Calculated properties

compound; space group; system; functional; volume [Å³ per atom]; experiment
Zr3TiO8; C222; -; GGA-PBEsol; 13.5; -
Ag₂MnSnS₄; I-42m; -; SevenNet-0 (machine-learned potential); 24.1; -
fcc Rh; -; -; GGA-PBE; 14.1; volume = 13.75 Å³/atom (diffraction)
ScNbO4; Cmmm; -; MACE-MPA-0 (machine-learned potential); 12.3; -
rutile-type SiO₂; -; at 4 GPa; GGA-PBEsol; 7.8; SiO2 (P42/mnm) at ambient pressure: volume = 7.76 Å³/atom (diffraction)
GeBi₂Sb₂Se₇; P3m1; +1% biaxial strain in the (0001) plane; rVV10; 28.4; -
chalcopyrite CuInTe₂; -; -; revPBE+D3(BJ); 29.9; volume = 29.33 Å³/atom (diffraction)
CsCl-type ScRu; -; -; GGA-PBE; 16.5; volume = 16.43 Å³/atom (diffraction)
WS₂; P6₃/mmc; +3% biaxial strain in the (0001) plane; PET-OMAD-S+D3(BJ) (machine-learned potential); 17.3; unstrained WS2 (P63/mmc): volume = 17.68 Å³/atom (diffraction)
Li₂GaAlO₄; C2/m; +1.5% biaxial strain in the (010) plane; GGA-PBEsol; 8.7; -
rock-salt TlBr; Fm-3m; -; PET-OMat-S (machine-learned potential); 38.8; TlBr (Pm-3m): volume = 31.52 Å³/atom (diffraction)
wurtzite GaP; P6₃mc; -1.5% biaxial strain in the (0001) plane; r²SCAN; 19.8; unstrained GaP (F-43m): volume = 20.24 Å³/atom (diffraction)
LuYAl₂O₆; R32; -; MACE-MPA-0 (machine-learned potential); 10.2; -
MgZn₃O₄; Pc; -; r²SCAN; 11.9; -
Sn₂Si₃Ge₅; Imm2; -1% biaxial strain in the (001) plane; PET-OMAD-S (machine-learned potential); 23.6; -
ZrTiO₄; Cm; +2.4% biaxial strain in the (010) plane; rigid-ion Morse (force field); 14.1; -
Sc6BN7; C2/m; -; GGA-PBEsol; 10.5; -
51R-SiC; -; +1.5% biaxial strain in the (0001) plane; Tersoff (force field); 10.4; unstrained SiC (51-layer polytype, R3m): volume = 10.34 Å³/atom (diffraction)
γ-Nb4N3; I4/mmm; -1.6% biaxial strain in the (001) plane; PET-OMAD-S (machine-learned potential); 11.4; -
IrCoNi₆Si₈; Pm; -; GGA-PBEsol; 12.1; -
Pt₈GeSi₇; Cm; -0.5% biaxial strain in the (010) plane; GGA-PBEsol; 15.1; -
WGeSi; I4mm; +0.5% biaxial strain in the (001) plane; PET-OMAD-S (machine-learned potential); 14.3; -
CaSO₄; F-43m; +1% uniaxial strain along [001]; GGA-PBEsol; 25.2; unstrained CaSO4 (Cmcm): volume = 12.72 Å³/atom (diffraction)
Ga₃AlPAs₃; Pm; -; GFN1-xTB (tight binding); 23.0; -
V2O5; P-1; +3% biaxial strain in the (100) plane; PBE+D3(BJ); 13.3; unstrained V2O5 (Pmmn): volume = 12.65 Å³/atom (diffraction)
Bi₂TeI; R-3m; -0.75% biaxial strain in the (0001) plane; CHGNet 0.3.0+D3(BJ) (machine-learned potential); 35.6; -
rutile IrO₂; -; -1% biaxial strain in the (110) plane; GGA-PBEsol; 10.5; unstrained IrO2 (P42/mnm): volume = 10.68 Å³/atom (diffraction)
K2MgZnH6; Fm-3m; -; GGA-PBEsol; 11.7; -
B2 CoFe; Pm-3m; +2.4% uniaxial strain along [001]; LDA; 10.6; unstrained CoFe (Pm-3m): volume = 11.66 Å³/atom (diffraction)
Mg₂NiF₆; P4₂/mnm; -; PBE+U; 11.3; -
Al₃FeCo₂Ni₂; I4mm; +0.8% uniaxial strain along [100]; GGA-PBEsol; 11.5; -
Ag₂In₃; C2/m; -; r²SCAN; 21.8; -